Simulation summary

| Crystal | Space group | Case | Method | Remark | Result | experiment |
|---|---|---|---|---|---|---|
| Cd3Sn | Pm-3m | - | r2SCAN meta-GGA | - | bulk modulus B_0 53 GPa | - |
| palladium gallium boride (Pd₆Ga₂B) | Fm3̄m | - | DFT (PBEsol) | - | shear elastic modulus 37 GPa; E 104 GPa | - |
| lanthanum nickel oxide (La₁₅Ni₉O₃₂) | P1 | - | r2SCAN+U | the magnetic order is undecided | magnetization M 0.16 μB/atom | - |
| Ga₂SbSe | P3̄m1 | - | r2SCAN+D4 | - | shear elastic modulus 20 GPa; E 50 GPa | - |
| Ni₉Si₂As | P4/mmm | - | r2SCAN meta-GGA | - | bulk modulus B_0 229 GPa | - |
| Ti-Hg compound TiHg | P4/nmm | - | r2SCAN meta-GGA | - | bulk modulus B_0 105 GPa | - |
| SrCaBN₂Cl | Pnma | - | an estimate of Ce³⁺'s light (PBEsol ΔSCF and a learned potential's force constants, scaled to measurement) | - | estimated Ce³⁺ 5d→4f emission energy 2.46 eV | - |
| barium magnesium iodide (BaMgI₄) | I4₁/a | - | r2SCAN+rVV10 | - | bulk modulus B_0 23 GPa | - |
| EuIn₁₆Ga₁₈GeAs₃₆ | Pm | - | r2SCAN+rVV10 | the magnetic order is undecided | largest atomic magnetic moment 6.69 μ_B; saturation magnetisation μ_0M_s 0.04 T; ferromagnetic stabilization energy relative to the lowest competing magnetic order 0.0 meV per magnetic atom | - |
| Ba₅AgSi₂O | I4/mcm | - | r2SCAN+rVV10 | - | V/N 32.8 Å³ per atom | - |
| potassium gold lead oxide (K₆Au₂PbO₂) | Fd3̄m | - | r2SCAN+rVV10 | - | magnetization M 0.00 μB/atom | - |
| Sr₃Pt₂Sb₂HI | R3m | - | r2SCAN+rVV10 | - | V/N 26.7 Å³ per atom | - |
| barium lead oxide (BaPbO₂) | C2/c | - | HSE06 hybrid DFT | - | computed bandgap 2.57 eV | - |
| silver zinc fluoride (AgZnF₄) | P4₂/m | - | r2SCAN meta-GGA | - | V/N 13.4 Å³ per atom | - |
| diopside (CaMgSi2O6) | C2/c | - | r2SCAN meta-GGA | - | crystallographic density D_x 3.27 g/cc; crystal binding energy relative to isolated atoms 6.21 eV atom⁻¹ | density 3.27 g/cm³ (diopside, mean value for mineral) |
| gallium vanadate | C2/m | - | r2SCAN meta-GGA | - | bulk modulus B_0 161 GPa | - |
| cadmium indium bromide (CdInBr₃) | Cmcm | - | r2SCAN+rVV10 | - | V/N 29.6 Å³ per atom | - |
| Sr₁₆Co₇PdMo₈O₄₈ | P1̄ | - | r2SCAN+U | - | formation energy -2.47 eV atom⁻¹ | - |
| AgAl9P4Se8 | C2 | - | r2SCAN meta-GGA | - | computed bandgap 1.57 eV | - |
| barium strontium carbide (Ba₃SrC₆) | P1̄ | - | r2SCAN+rVV10 | - | shear elastic modulus 25 GPa; E 66 GPa | - |
| cesium hexafluoroniobate | R3̄ | - | r2SCAN meta-GGA | - | shear elastic modulus 7 GPa; E 18 GPa | - |
| potassium copper gallium telluride (KCu₁₅Ga₁₆Te₃₂) | P4̄ | - | HSEsol | - | V/N 27.3 Å³ per atom | - |
| Sr₂ZrGeO₆ | I4/m | - | r2SCAN meta-GGA | - | magnetization M 0.00 μB/atom | - |
| Mn-Fe compound Mn₃Fe | Pmmm | - | r2SCAN meta-GGA | - | formation energy 0.04 eV atom⁻¹ | - |
| barium iron molybdenum oxide (Ba₃FeMo₂O₁₂) | C2/c | - | r2SCAN+U | - | shear elastic modulus 23 GPa; E 63 GPa | - |
| Ag₈Cd₃MnSn₃SiTe₁₂S₄ | Pm | - | r2SCAN+rVV10 | - | bulk modulus B_0 47 GPa | - |
| titanium osmium germanide (Ti₃Os₅Ge₂) | I4/m | (130)-oriented surface | r2SCAN meta-GGA | may be polar | E_surf 2.75 J/m² | - |
| iridium zinc boride (Ir₂ZnB₂) | I4/mmm | (103)-oriented surface | r2SCAN meta-GGA | on (103), C next to B and Ir, H to Ir | r²SCAN co-adsorption energy of adjacent CH₄ fragments -0.06 eV | - |
| tungsten selenide (W₁₀Se₁₉) | Imm2 | - | r2SCAN+rVV10 | - | V/N 21.3 Å³ per atom | - |
| Au2SiS3 | P-1 | (011) surface | r2SCAN+rVV10 | - | E_surf 0.32 J/m² | - |
| Rb2HfO2(O2) | C2/c | - | an optimally tuned hybrid (PBE-based) | - | optimally tuned short-range exact-exchange fraction 37.1 %; WF spread Ω for the orbital used to tune the hybrid 1.68 Å² | - |
| magnesium scandium nitride (Mg₃Sc₂N₄) | P3̄m1 | - | r2SCAN meta-GGA | - | crystallographic density D_x 3.38 g/cc; crystal binding energy relative to isolated atoms 4.80 eV atom⁻¹ | - |